First-principles data

AlIn5P4As2 (Pm, #6), selenium substituting for phosphorus (site 3 of 4), 1 of 16 replaced by rev-vdW-DF2 -> calculated width of the largest electronic gap close to EF 0.307 eV, calculated HOMO-LUMO energy gap ΔEHL 0.000 eV
stannite Cu2CdSnSe4 (I-42m), Ni substituting for Sn, 1 in 4 by PBEsol0 (remark: doubtful: the moment doesn't fit the electron count, so bands are partly filled on this k-mesh) -> calculated width of the largest electronic gap close to EF 0.259 eV, calculated HOMO-LUMO energy gap ΔEHL 0.000 eV, total magnetization of the cell 1.75 μ_B, highest spin magnetic moment among all atomic sites 1.379 μ_B [experimental value: undoped Cu2CdSnSe4 (I-42m): band gap = 0.9 eV]
cubic zinc telluride, beryllium substituting for zinc, 1 of 16 replaced by HSE06 -> calculated width of the largest electronic gap close to EF 2.280 eV, calculated HOMO-LUMO energy gap ΔEHL 2.280 eV [experimental value: undoped ZnTe (F-43m): band gap = 2.39 eV (2 K)]
KInCl3 (R-3) by r2SCAN+rVV10 -> calculated width of the largest electronic gap close to EF 2.468 eV, calculated HOMO-LUMO energy gap ΔEHL 2.468 eV
CdSr2O3 (Immm, #71), neutral cadmium-on-strontium antisite, 30-atom supercell by r2SCANh -> calculated width of the largest electronic gap close to EF 2.862 eV, calculated HOMO-LUMO energy gap ΔEHL 2.862 eV
BaAu2SiSe4 (I222), Ga substituting for Si, 1 in 4 by HSE06 -> calculated width of the largest electronic gap close to EF 1.193 eV, calculated HOMO-LUMO energy gap ΔEHL 0.000 eV
BiAlMg2O6 (R3, #146), neutral magnesium vacancy (site 2 of 2), 40-atom supercell by HISS -> calculated width of the largest electronic gap close to EF 1.656 eV, calculated HOMO-LUMO energy gap ΔEHL 0.279 eV, total magnetization of the cell 2 μ_B, highest spin magnetic moment among all atomic sites 0.525 μ_B
Al3Sc4N7 (Cm, #8), oxygen substituting for nitrogen (site 4 of 7), 1 of 21 replaced by HSE06 -> calculated width of the largest electronic gap close to EF 1.620 eV, calculated HOMO-LUMO energy gap ΔEHL 0.000 eV
Cs3Li3As2 (R-3m), neutral Cs vacancy (18-fold site), 32-atom cell by DSH (remark: doubtful: the run may have ended in a false, metastable or unconverged electronic or spin state) -> calculated width of the largest electronic gap close to EF 1.666 eV, calculated HOMO-LUMO energy gap ΔEHL 1.666 eV, highest spin magnetic moment among all atomic sites 0.165 μ_B
BaCuN (P42/mmc) by HSE06 -> calculated width of the largest electronic gap close to EF 0.267 eV, calculated HOMO-LUMO energy gap ΔEHL 0.267 eV
ZnHg2Cd3Te6 (P1, #1), neutral zinc-on-cadmium antisite (site 2 of 3), 36-atom supercell by optB88-vdW -> calculated width of the largest electronic gap close to EF 0.291 eV, calculated HOMO-LUMO energy gap ΔEHL 0.291 eV
germanium(IV) sulfide (GeS2) (Fdd2, #43), bismuth substituting for germanium (site 1 of 2), 1 of 12 replaced by HSE06 -> calculated width of the largest electronic gap close to EF 1.827 eV, calculated HOMO-LUMO energy gap ΔEHL 1.026 eV, total magnetization of the cell 1 μ_B, highest spin magnetic moment among all atomic sites 0.228 μ_B [experimental value: undoped GeS2 (amorphous): optical gap = 3.2 eV (298 K, approximate)]
Al3GaIn2Sb6 (P1, #1), neutral indium vacancy, 36-atom supercell by r2SCAN -> calculated width of the largest electronic gap close to EF 0.785 eV, calculated HOMO-LUMO energy gap ΔEHL 0.000 eV
Al2Ga3N4P (Cm, #8), neutral aluminum-on-gallium antisite (site 1 of 3), 30-atom supercell by HSE06 -> calculated width of the largest electronic gap close to EF 1.287 eV, calculated HOMO-LUMO energy gap ΔEHL 1.287 eV
SnTiBa2O6 (Fm-3m, #225), selenium substituting for oxygen, 1 of 24 replaced by GW (G0W0@r2SCAN) -> calculated width of the largest electronic gap close to EF 4.120 eV, calculated HOMO-LUMO energy gap ΔEHL 4.120 eV
TaCa2Na3O6 (Fddd, #70), neutral calcium vacancy, 24-atom supercell by PBEsol -> calculated width of the largest electronic gap close to EF 4.113 eV, calculated HOMO-LUMO energy gap ΔEHL 0.000 eV